wurtzite InN, [1-100] axis strained uniaxially by -1.5% by LDA (VWN) => calculated electronic band gap 0.0 eV [experiment: unstrained InN (P63mc): band gap = 0.7 eV (300 K, direct)]
ZrCoZnIn in F-43m by HSE => calculated electronic band gap 0.2 eV
AsGaO2S in P4mm by DD-PBE0 => calculated electronic band gap 1.6 eV
KSr2Nb3O10 in P4/mmm by HLE16 => calculated electronic band gap 1.7 eV
BaPbS2 in Pm, on the lattice of BaSnS2 by HSE => calculated electronic band gap 1.9 eV
InGaAl2N4 in C2/m, under an applied pressure of 4 GPa by PBE0 => calculated electronic band gap 4.4 eV
ordered GaP0.8Sb0.2 in R3m by HISS => calculated electronic band gap 0.9 eV
Mg4Sc4ZnAg in Cmmm by BEEF-vdW => calculated electronic band gap 0.0 eV
Ti6Si2P in P-62m, at the lattice parameters of Ti6Ga2P by r²SCAN => calculated electronic band gap 0.0 eV
MgCdTe2 in Pmc21 by HSE => calculated electronic band gap 2.4 eV
Ga4PAs2Sb in P-4m2 by r²SCAN+D3(BJ) => calculated electronic band gap 0.8 eV
Zn5S4Te in P3m1, -3% uniaxial strain along [1-100] by MGGAC => calculated electronic band gap 1.0 eV
Pd5SnAs in P4/mmm by r²SCAN+D3(BJ)-ATM => calculated electronic band gap 0.0 eV
B4P2AsSb in P-4m2, [001] axis strained uniaxially by -1.5% by TM => calculated electronic band gap 0.5 eV
Cs2SrGe2Se2S2 in C2/m by HSE => calculated electronic band gap 1.3 eV
RbNaNb2O6 in Pm by SG4 (remark: doubtful: the cell's symmetry or starting geometry may have kept it from a lower structure) => calculated electronic band gap 1.6 eV
SrGeTeO6 in P312, at the lattice parameters of SrSnTeO6 by B3LYP => calculated electronic band gap 4.2 eV
IrBiSe in P2_13 by TASK => calculated electronic band gap 0.9 eV
MgCd2S3 in P-3m1, ε_biax = -1% in the (0001) plane by HSE => calculated electronic band gap 1.9 eV
CsKH2S2 in Pm, ε_biax = -2% in the (100) plane by vdW-DF3-opt2 => calculated electronic band gap 2.9 eV
greenockite (CdS), [1-100] axis strained uniaxially by -0.5% by DFT-LDA => calculated electronic band gap 0.8 eV [experiment: unstrained CdS (P63mc): band gap = 2.42 eV]
B2 RuAl in Pm-3m, -4.5% uniaxial strain along [111] by HSE => calculated electronic band gap 0.0 eV [experiment: unstrained RuAl (Pm-3m): band gap = 0 eV (metallic, no gap)]
Mg3Cu2Ag3 in P-62m by HSE => calculated electronic band gap 0.0 eV
Sr2CaSnTe2Se2 in P2/m, +1.2% shear strain between [001] and [010] by HSE12 => calculated electronic band gap 2.5 eV